According to MACE-MPA-0 (machine-learned potential), Ta6FeSb2 (space group P-62m) has a V/N of 18.0 Å^3/atom.
At the TPSS level, A15 Nb3Sb shows a V/N of 18.5 Å^3/atom. When it is measured, the volume is 18.24 Å³/atom (diffraction).
According to MACE-MPA-0 (machine-learned potential), Nb2C (diniobium carbide) (space group P-3m1) has a V/N of 14.1 Å^3/atom.
At the r²SCAN+D3(BJ) level, ramsdellite titanium dioxide (-1.2% uniaxial strain along [001]) shows a V/N of 11.1 Å^3/atom. As measured, unstrained TiO2 (Pnma) has a volume of 11.43 Å³/atom (diffraction).
At the PET-OMat-S (machine-learned potential) level, Cr3Re4 (space group I4/mmm) shows a V/N of 13.6 Å^3/atom.
At the r2SCAN meta-GGA level, tetragonal strontium titanate (+1.5% biaxial strain in the (110) plane) shows a V/N of 12.2 Å^3/atom. Experiment gives unstrained SrTiO3 (I4/mcm) a volume of 11.84 Å³/atom (diffraction).
At the DFT (PBEsol) level, Ag7In (space group Pmmm) shows a V/N of 17.3 Å^3/atom.
According to DFT (PBEsol), HfWV2C4 (space group C2/m) has a V/N of 10.0 Å^3/atom.
At the HSE06 hybrid DFT level, ordered AlP0.4As0.6 (space group I-4m2) (at 2 GPa) shows a V/N of 21.4 Å^3/atom.
At the PET-OMAD-S (machine-learned potential) level, NbPt3 (space group P21/m) shows a V/N of 15.4 Å^3/atom. In experiments on NbPt3 (P21/m), the volume is 15.35 Å³/atom (diffraction).
At the DFT (PBEsol) level, CuInTe2 (copper indium telluride) (space group Pmn21) (-3% biaxial strain in the (001) plane) shows a V/N of 29.0 Å^3/atom. When unstrained CuInTe2 (I-42d) is measured, the volume is 29.33 Å³/atom (diffraction).
At the r²SCAN+rVV10 level, Ge2SiC (space group R-3m) shows a V/N of 17.8 Å^3/atom.
According to r²SCAN+D3(BJ), CdHg2Zn2Te5 (space group R3m) has a V/N of 32.0 Å^3/atom.
According to DFT (PBEsol), hexagonal potassium bismuthide (space group P63/mmc) (at 4 GPa) has a V/N of 35.5 Å^3/atom. When K3Bi (P63/mmc) at ambient pressure is measured, the volume is 45.17 Å³/atom (diffraction).
According to PET-MAD-S 1.6 (machine-learned potential), PbTiS3 (space group Pm-3m) has a V/N of 21.6 Å^3/atom.
At the HSE06 hybrid DFT level, CaLaPd2Pb2 (space group P-3m1) shows a V/N of 24.4 Å^3/atom.
At the DFT (PBEsol) level, K2FeRuO6 (space group R3m) (-0.5% uniaxial strain along [0001]) shows a V/N of 13.3 Å^3/atom.
At the DFT (PBEsol) level, SrCu2O2 (space group I41/amd) (+2.25% uniaxial strain along [110]) shows a V/N of 14.5 Å^3/atom.
According to r2SCAN meta-GGA, NiAl5 (space group P-3m1) has a V/N of 14.7 Å^3/atom.
At the MACE-MPA-0 (machine-learned potential) level, YZrSbO6 (space group P-31c) shows a V/N of 13.7 Å^3/atom.
At the SevenNet-0 (machine-learned potential) level, ordered BaZn3.5Cd0.5 (space group P-4m2) (+1% uniaxial strain along [110]) shows a V/N of 23.6 Å^3/atom.
At the DFT (PBEsol) level, Ga2S3 (gallium(III) sulfide) (space group Cm) (+1.6% uniaxial strain along [001]) shows a V/N of 23.9 Å^3/atom. Experiment gives unstrained Ga2S3 (Cc) a volume of 21.34 Å³/atom (294 K, diffraction).
According to optB86b-vdW, Ba2PdTe (space group R-3m) has a V/N of 38.0 Å^3/atom.
According to DFT (PBEsol), Ba3MgTa2Se9 (space group P-3m1) has a V/N of 26.4 Å^3/atom.
At the PET-OMat-S (machine-learned potential) level, Au8In (space group I4/mmm) shows a V/N of 18.3 Å^3/atom.
At the SevenNet-0 (machine-learned potential) level, Pt2Ni3TiAl6 (space group Amm2) (+2.25% uniaxial strain along [100]) (remark: doubtful: it relaxed to a cell whose proportions differ from the given one's by over 8%) shows a V/N of 13.7 Å^3/atom.
According to r2SCAN meta-GGA, K2CrSe2 (space group Ibam) (remark: not the ground state) has a V/N of 30.3 Å^3/atom.
At the r2SCAN meta-GGA level, Pr2Fe2O3Se2 (space group I4/mmm) shows a V/N of 16.7 Å^3/atom.
At the MACE-MPA-0 (machine-learned potential) level, half-Heusler DyAuPb shows a V/N of 26.7 Å^3/atom. Experimentally, DyAuPb (F-43m) has a volume of 25.38 Å³/atom (diffraction).
At the PET-OMat-S (machine-learned potential) level, Cr5Ga2C3 (space group R-3m) shows a V/N of 10.7 Å^3/atom.
According to DFT (PBEsol), SrMoS4 (space group I41/amd) (+4.5% biaxial strain in the (001) plane) has a V/N of 30.2 Å^3/atom.
According to rev-vdW-DF2, PtTe2O6F2 (space group P-3) has a V/N of 14.4 Å^3/atom.